In2P2O7 (P21/c): theory against experiment

Volume. Calculations give 14.37 Å³/atom with r²SCAN+rVV10 and 14.68 Å³/atom with r²SCAN. In the lab it is 14.54 Å³/atom (diffraction).